Computed values

full-Heusler MnCu2In, (110)-oriented surface, 8.6 Å thick film by r2SCAN+rVV10 (remark: doubtful) → spin polarization near the Fermi level -23.41 %
Mg3Gd2Ni2 (Cmmm) by HSE → calculated E_gap 0.0 eV
BaAgZn2 (R-3m), (11-20) surface, 9.0 Å film by rev-vdW-DF2 (remark: doubtful: it includes the strain energy of another functional's geometry) → surface energy γ 0.7 J/m²
CdZnO2 (Cm), neutral missing Zn atom (v_Zn) (site 3 of 4), supercell size: 32 atoms by GGA-PBEsol (remark: doubtful: the moment doesn't fit the electron count, so bands are partly filled on this k-mesh) → calculated E_LUMO − E_HOMO 0.000 eV
HfTi3Ni4Si4 (P-43m) by MACE-MPA-0 (machine-learned potential) → transverse acoustic velocity v_T in polycrystalline form 3.448 km s⁻¹, Debye temperature from elastic wave velocities 466.0 K
ScGa2AlN4 (Cmmm), neutral missing Sc atom (v_Sc), 32-atom supercell, referenced to the pure elements by BLYP (remark: doubtful: it includes the strain energy of another functional's geometry) → defect formation energy 7.2 eV
VInO3 (R3c) by HSE → magnetization M 0.4 μ_B/atom
In2GaTe2Se (Imm2), (100)-oriented surface, 6.3 Å thick film by GGA-PBEsol → density of states within about 0.2 eV of the Fermi energy 0.500 states/eV per atom
TaMo7 (R-3m), (10-10)-oriented surface, 3.9 Å thick film by PET-OMat-S (machine-learned potential) → surface energy γ 2.8 J/m²
ZrAu2Al2, (100)-oriented film, ~8 Å thick by HSE → WF 4.5 eV
FePdAl2 (P4/mmm), (110)-oriented surface, 4.1 Å thick film by r²SCAN → WF 4.5 eV
ScZrSi (P4/nmm), neutral missing Si atom (v_Si), supercell size: 24 atoms by r²SCAN → average outward displacement of the defect's nearest neighbors 0.056 Å, largest displacement of a host atom 0.149 Å
ZrV2B2 (I4/mmm), (100) surface, 8.5 Å film by mBEEF → WF 4.2 eV
MoAs (P3m1), neutral Mo interstitial, 36-atom cell, As-rich by PET-OMAD-S (machine-learned potential) → defect formation energy 6.7 eV
PtPd2Cu (Cmcm), (001)-oriented surface, 3.8 Å thick film by r²SCAN → surface energy γ 1.8 J/m²
Mn6BGe2 (P-62m), neutral missing Mn atom (v_Mn) (13-fold site), supercell size: 27 atoms by GGA-PBEsol (remark: doubtful) → density of states within about 0.4 eV of the Fermi energy 0.863 states/eV per atom, spin polarization near the Fermi level 42.36 %, net μ_spin per cell 14.23 μ_B, largest local magnetic moment (spin contribution) 2.551 μ_B
MnHgC4N4Se4 (P1), S substituting for Se, 1 in 8 by r²SCAN → calculated largest energy gap near the Fermi level 2.290 eV, calculated E_LUMO − E_HOMO 2.290 eV
CaAuF4 (I4/mcm) by r²SCAN → cell length a 5.533 Å, length of lattice vector c 11.07 Å
Sc4As2PSe (P4/mmm) by HSE → calculated E_gap 0.0 eV
RhCu2 (P-3m1), (0001)-oriented surface, 12.5 Å thick film by HSE12s → density of states within about 0.2 eV of the Fermi energy 0.406 states/eV per atom
Ag5ZnSb (P4/mmm) by r2SCAN+rVV10 → density of states within about 0.4 eV of the Fermi energy 0.332 states/eV per atom
Si5C (Cm), substitutional Sb impurity at the Si site (Sb_Si) (site 3 of 10), 1/30 substitution by GGA-PBEsol → substitutional energy 1.6 eV
L12 MnNi3, (311)-oriented surface, 5.3 Å thick film by vdW-DF → magnetization M 1.4 μ_B/atom
YTi2Co2 (I4/mmm), (100)-oriented surface, 8.2 Å thick film by HSE (remark: doubtful: it includes the strain energy of another functional's geometry) → surface energy γ 1.8 J/m²
OsGa2 (Fddd), (001)-oriented surface, 6.5 Å thick film by LAK → WF 4.4 eV
AlB2-type CrB2 by HSE → density of states within about 0.4 eV of the Fermi energy 0.175 states/eV per atom, spin polarization near the Fermi level 15.72 %, largest local magnetic moment (spin contribution) 2.433 μ_B [lab value: ordered moment 0.5 μB (hexagonal C32 (AlB2-type), single crystal, for Cr, neutron scattering)]
WMoGe2, (11-20)-oriented film, thickness ~10 Å, As replacing the outermost Ge atoms by GGA-PBEsol → mean nearest-neighbour (NN) spacing 2.520 Å, geometric thickness (center to center of the outermost atoms) 8.739 Å, minimum distance d_min from a substitution site to any atom in the rest of the slab 2.555 Å
Pd7In (I4/mmm) by GGA-PBEsol (remark: without LO-TO splitting) → maximum zone-center phonon frequency (no LO-TO splitting) 219 cm^-1
Ca5Bi2O2 (P4/mmm) by r²SCAN → elastic tensor component C33 108.5 GPa, elastic tensor component C44 35.55 GPa, Poisson's ratio from the Hill-averaged bulk and shear moduli 0.236, polycrystalline longitudinal elastic wave velocity v_l 4.554 km s⁻¹, transverse acoustic velocity v_T in polycrystalline form 2.679 km s⁻¹, Debye temperature from elastic wave velocities 305.6 K
Y2O2BrI (P4mm), sheet, 1 layer by r2SCAN+D3(BJ)-ATM → calculated E_gap 4.0 eV
BaScAuTe3 (Cmcm), (110)-oriented surface, 12.5 Å thick film by BEEF-vdW (remark: doubtful: the cells may differ in a second way, such as a distortion that only some of them made, so their differences needn't come from the stated change) → conduction band minimum below the vacuum level 4.1 eV
Ca3HfTi2Ir3Ga3 (Imm2) by r²SCAN → incompressibility 132 GPa